Calculated properties

- Ga3AlP4 (Pmm2), +3.38% shear, axes [100] and [010]: PBEsol ε(0) 12
- beta-carborundum, biaxial ε_∥ = +2%, (111) plane: PBE ε(0) 11 [measured: unstrained SiC (3C, F-43m): static permittivity = 9.7 (300 K)]
- Al2PAs (P3m1), -1.6% [0001] uniaxial strain: PBEsol ε(0) 11
- layered LiCoO2 (R-3m), +3% biaxial strain in the (0001) plane: PBE (remark: doubtful) ε(0) 20
- Li2TaNbS6 (R3): PBE (remark: doubtful) ε(0) 78
- Ba2H3NO6 (P-62m), -1% uniaxial strain along [0001]: PBEsol ε(0) 10
- tungsten dinitride (Fd-3m), +3% [001] uniaxial strain: PBE (remark: doubtful) ε(0) 32
- Mg3ZnS4 (P3m1): LDA ε(0) 7
- cubic caesium hexafluoroaluminate, -1% [111] uniaxial strain: r²SCAN ε(0) 9
- Al3GaP4 (P-43m), -1.5% [001] uniaxial strain: PBEsol ε(0) 11
- sodium monoxide (Fm-3m), biaxial ε_∥ = +2.4%, (110) plane: PBEsol ε(0) 8 [measured: unstrained Na2O (Fm-3m): static permittivity = 15 (at 450 MHz)]
- Ga6P5As (P3m1), +6.75% shear, axes [0001] and [1-100]: PBEsol (remark: doubtful) ε(0) 13
- potassium tetrafluoropalladate(II) (P4/mmm): PBEsol ε(0) 5
- Al3AsSb2 (I-4m2): LDA (remark: doubtful) ε(0) 13
- ScInAl2Se6 (R3): PBEsol ε(0) 23
- rock-salt lithium chloride (Fm-3m), +1.6% [001] uniaxial strain: PBE ε(0) 17 [measured: unstrained LiCl (Fm-3m): static permittivity = 11.1]
- elemental selenium (P3121), (0001) biaxial strain, ε_∥ = +3%, ε_⊥ = 0: PBE+D3(BJ) (remark: doubtful) ε(0) 19 [measured: unstrained Se (hexagonal, P3121): static permittivity = 8.5 (300 K)]
- hafnium dioxide (Pca21), +1% [100] uniaxial strain: PBEsol ε(0) 22 [measured: HfO2 (orthorhombic ferroelectric, Pca21): static permittivity = 30 (approximate value, polycrystalline film)]
- GaAl2N3 (Immm): PBEsol ε(0) 25
- Mg2PI (P3m1): PBE ε(0) 14
- Ba2HfPbO6 (I4/m): PBEsol ε(0) 31
- trilithium nitride (P6/mmm): PBE (remark: doubtful) ε(0) 11 [measured: static permittivity = 6 (along c, infrared reflectivity)]
- rutile germanium oxide: LDA ε(0) 13 [measured: static permittivity = 14.5 (single crystal, in the basal plane, infrared reflectance)]
- half-Heusler HfNiSi: PBE (remark: doubtful) ε(0) 24
- Mg2GeSiN4 (Pc), under an applied pressure of 5 GPa: PBEsol ε(0) 9
- ScTlS2 (P63/mmc), (10-10) biaxial strain, ε_∥ = +2%, ε_⊥ = 0: r²SCAN ε(0) 39
- matlockite-type SrFCl (P4/nmm): r2SCAN+D3(BJ) ε(0) 8 [measured: static permittivity = 7 (along c)]
- B2 caesium chloride, biaxial ε_∥ = -0.75%, (111) plane: PBEsol ε(0) 8 [measured: unstrained CsCl (Pm-3m): static permittivity = 7.2 (infrared reflectivity oscillator fit)]
- B1 zinc monoxide: PBE ε(0) 30 [measured: ZnO (wurtzite, P63mc): static permittivity = 8.5 (averaged)]
- Hf3TiO8 (I-42m): PBE ε(0) 45
- rutile TiO2 (P42/mnm): PBEsol ε(0) 445 [measured: static permittivity = 173 (rutile, single crystal, along the principal crystal axis)]
- beta-zirconium chloronitride, under an applied pressure of 4.5 GPa: PBE+D3(BJ) ε(0) 13